formula  symmetry  system  theory  remark  result  lab value
(11-20)-oriented Co5NiCu surface  R3m  6.1 Å film  DFT-r2SCAN  -  density of electronic states g(E) within roughly 0.2 eV on either side of the Fermi level 0.797 states/eV per atom; spin polarization near E_F -63.08 %; largest on-site spin moment 2.125 μB  -
AgCuIn2Se2Te2  C2  -  DFT-r2SCAN  -  calculated widest DOS gap near the Fermi level E_F 0.222 eV; calculated HOMO-LUMO gap 0.222 eV  -
Ti2TaNbO8  Cm  point defect Cl_{O} (site 1 of 8), 1 in 32  DFT-HSE06  doubtful: the cell isn't fully relaxed  substitution energy 2.9 eV  -
Y3CuZnAg  I4/mmm  -  DFT-HSE06  -  bulk elastic modulus 65 GPa  -
(10-10)-oriented Ti3Ir2Zn3 surface  P-62m  18.1 Å film  rev-vdW-DF2  -  density of electronic states g(E) within roughly 0.2 eV on either side of the Fermi level 0.733 states/eV per atom  -
Hf4ZrS9Te  P3m1  point defect Vac_{S} (q = 0) (site 8 of 9), 45-atom cell  optB88-vdW  -  density of electronic states g(E) within roughly 0.4 eV on either side of the Fermi level 0.301 states/eV per atom  -
Y4Pt4GaSn  P4/m  -  DFT-PBEsol  doubtful: the cell and its end members may not have kept one structure  mixing enthalpy with respect to P4/mbm Y2Pt2Sn and P4/mbm Y2Pt2Ga 2.661 meV/atom  -
ScAgP2O7  C2  point defect Cu_{i} (q = 0), 33-atom cell  PBEsol+U  -  calculated widest DOS gap near the Fermi level E_F 2.521 eV; calculated HOMO-LUMO gap 0.000 eV  -
CaLa2ZrO6  R-3  -  HISS+SOC  -  calculated E_g^dir 6.744 eV; harmonic average of the effective mass of holes over crystal directions 1.719 mₑ  -
BaSn2O3  Pca2_1  -  DFT-PBEsol  -  Hill shear modulus 18.73 GPa; VRH-averaged elastic modulus E 46.24 GPa; Poisson's ratio (Hill) 0.234  -
MgMnVP2O8F2  P-1  neutral F vacancy, 30-atom cell  DFT-HSE06  doubtful  calculated widest DOS gap near the Fermi level E_F 1.435 eV  -
TaNb4VC3  P3m1  point defect O_{C} (next to 3 Nb and 3 V), 1 in 12  r²SCAN+rVV10  -  density of electronic states g(E) within roughly 0.4 eV on either side of the Fermi level 0.409 states/eV per atom  -
RbAgF2  R-3m  (10-10) surface, 11.8 Å film  HSEsol+SOC  -  E_vac − E_CBM 2.7 eV  -
(110)-oriented RhPd5 surface  P4/mmm  7.7 Å film  vdW-DF-cx  doubtful: it includes the strain energy of another functional's geometry  surface energy γ 2.2 J/m²  -
FeCo3PtNi3  R-3m  point defect Al_{Fe}, 1 in 4  HSE12  -  density of electronic states g(E) within roughly 0.4 eV on either side of the Fermi level 0.248 states/eV per atom; spin polarization near E_F -24.47 %; net spin magnetic moment per cell 45.02 μB; largest on-site spin moment 3.442 μB  -
monoclinic InNbO4  -  point defect Lu_{Nb}, 1 in 4  r²SCAN+D3(BJ)-ATM  -  net spin magnetic moment per cell 2 μB; largest on-site spin moment 0.601 μB  -
VMoSi  P-62m  -  PET-OMat-S (machine-learned potential)  -  frequency of the lowest Γ-point optical mode (negative values denote imaginary frequencies) 88.24 cm^-1  -
HfMoGe  Pnma  -  DFT (LDA)  doubtful: it includes the strain energy of another functional's geometry  enthalpy of formation -0.6 eV per atom  -
(100)-oriented Ir2NiO6 surface  P4_2/mnm  4.4 Å film  DFT-r2SCAN  -  WF 6.3 eV  -
SrAlSiN3  P2_1  point defect P_{N} (next to 1 Al and 2 Si), 1 in 24  r²SCAN+D4  doubtful: the cell isn't fully relaxed  calculated widest DOS gap near the Fermi level E_F 3.533 eV; calculated HOMO-LUMO gap 3.533 eV  -
Ag3PTe4  Pmn21  (100) surface, 17.3 Å film  DFT (LDA)  -  E_vac − E_CBM 4.3 eV  -
Au6Zn8Sn  R-3  point defect Ni_{Zn} (6-fold site), 1 in 16  DFT-PBEsol  -  cell length a 7.524 Å; unit cell dimension c 15.97 Å; ⟨d_NN⟩ (dopant site, 6-fold coordination) 2.645 Å; lattice volume change on a per-atom basis -1.047 %  -
Zr2PdAl3  P63/mmc  Au substituting for Pd, 1 in 6  DFT-r2SCAN  -  density of electronic states g(E) within roughly 0.4 eV on either side of the Fermi level 0.792 states/eV per atom  -
Hf2VPd9  P4/mmm  neutral Pd-on-Hf antisite, 24-atom cell  DFT-PBEsol  -  density of electronic states g(E) within roughly 0.4 eV on either side of the Fermi level 0.598 states/eV per atom; spin polarization near E_F 27.21 %; net spin magnetic moment per cell 1.179 μB; largest on-site spin moment 0.873 μB  -
(100)-oriented KNa2CrO4 surface  I-42m  11.5 Å film  r²SCAN+rVV10  -  largest on-site spin moment 0.846 μB  -
sillimanite (Al2SiO5)  Pnma  point defect Li_{Al} (4-fold site), 1 in 8  AM05+SOC  -  calculated widest DOS gap near the Fermi level E_F 4.848 eV; calculated HOMO-LUMO gap 0.000 eV  undoped Al2SiO5 (Pnma): band gap = 9.1 eV (single crystal, XPS valence edge plus core-level electron energy loss onset)
Pb3O4  Pbam  -  DFT-HSE06  -  cell length a 7.147 Å; unit-cell parameter b 9.944 Å; unit cell dimension c 3.439 Å  -
Ga2B5N6As  Cm  point defect Vac_{N} (q = 0) (site 5 of 6), 42-atom cell, from the pure elements  DFT-HSE06  doubtful: it includes the strain energy of another functional's geometry  E_f 3.3 eV  -
Nb5WC2N4  P3m1  -  DFT-HSE06  -  density of electronic states g(E) within roughly 0.4 eV on either side of the Fermi level 0.231 states/eV per atom  -
CrFe4Ir4  I4/mmm  -  DFT-r2SCAN  doubtful  cell length a 8.029 Å; unit cell dimension c 3.729 Å; mean separation ⟨d⟩ between iron and its 12 closest neighbors 2.672 Å; mean separation ⟨d⟩ between chromium and its 12 closest neighbors 2.647 Å  -
Cu3P2O8  R3  point defect H_{i} (q = 0), 26-atom cell  DFT-PBEsol  not the ground state  net spin magnetic moment per cell 5 μB; largest on-site spin moment 0.572 μB  -
Ag5RhCo6Al4  Fmm2  -  DFT-PBEsol  -  enthalpy of formation -0.1 eV per atom  -